DFT results

| Compound | Symmetry | Functional | Lattice thermal conductivity at room temperature from the Slack model [W/(m K)] | experimental value |
|---|---|---|---|---|
| SrZrGeO5 | C2/c | Slack's formula on PBEsol's elastic constants | 3.0 | - |
| CuMnSeI | P3m1 | Slack's formula on r²SCAN+rVV10's elastic constants | 1.0 | - |
| RaSrAt4 | Pm | Slack's formula on r²SCAN+rVV10's elastic constants | 0.5 | - |
| cubic perovskite BaZrO3 | - | Slack's formula on r²SCAN's elastic constants | 36.3 | thermal conductivity 7.5 W/(m K) (300 K) |
| PdF2 (palladium fluoride) | P-31m | Slack's formula on r²SCAN's elastic constants | 1.0 | - |
| KBeGaAs2 (potassium beryllium gallium arsenide) | I-4m2 | Slack's formula on r²SCAN+rVV10's elastic constants | 3.3 | - |
| NaPd2O4 | Pm | Slack's formula on PBEsol's elastic constants | 2.0 | - |
| antifluorite Ca2Sn | - | Slack's formula on r²SCAN's elastic constants | 12.9 | - |
| Li2HgS2 | I4/mmm | Slack's formula on PBEsol's elastic constants | 0.1 | - |
| CuGaSiSe4 | I-4 | Slack's formula on r²SCAN+rVV10's elastic constants | 6.3 | - |
| KNi2F8 (potassium nickel fluoride) | P-1 | Slack's formula on r²SCAN+rVV10's elastic constants | 1.4 | - |
| BiIrSe (bismuth iridium selenide) | Pca2_1 | Slack's formula on r²SCAN's elastic constants | 10.2 | - |
| YAlWO6 (yttrium aluminum tungsten oxide) | P312 | Slack's formula on r²SCAN's elastic constants | 10.8 | - |
| BaMgHgAs2 (barium magnesium mercury arsenide) | I-4m2 | Slack's formula on r²SCAN+rVV10's elastic constants | 2.7 | - |
| MgZrF6 | Fm-3m | Slack's formula on r²SCAN's elastic constants | 5.8 | - |
| BaThS6 (barium thorium sulfide) | Pm-3 | Slack's formula on r²SCAN's elastic constants | 11.4 | - |
| KGaTe2 (potassium gallium telluride) | I4/mcm | Slack's formula on r²SCAN+rVV10's elastic constants | 2.5 | - |
| CsRb(SCN)2 | P1 | Slack's formula on r²SCAN's elastic constants | 0.3 | - |
| Ba2LaAl2NbO9 | P-3m1 | Slack's formula on r²SCAN's elastic constants | 16.5 | - |
| Ag2HgSnSe4 (silver mercury tin selenide) | Pc | Slack's formula on r²SCAN+rVV10's elastic constants | 0.2 | - |
| SrTa2O6 | P4/mmm | Slack's formula on r²SCAN's elastic constants | 14.4 | - |
| Li3BaCuSe3 (lithium barium copper selenide) | Pmma | Slack's formula on r²SCAN+rVV10's elastic constants | 2.8 | - |
| MgCN2 | R-3m | Slack's formula on r²SCAN's elastic constants | 2.4 | - |
| AgZnVO4 (silver zinc vanadium oxide) | Pc | Slack's formula on PBEsol's elastic constants | 0.4 | - |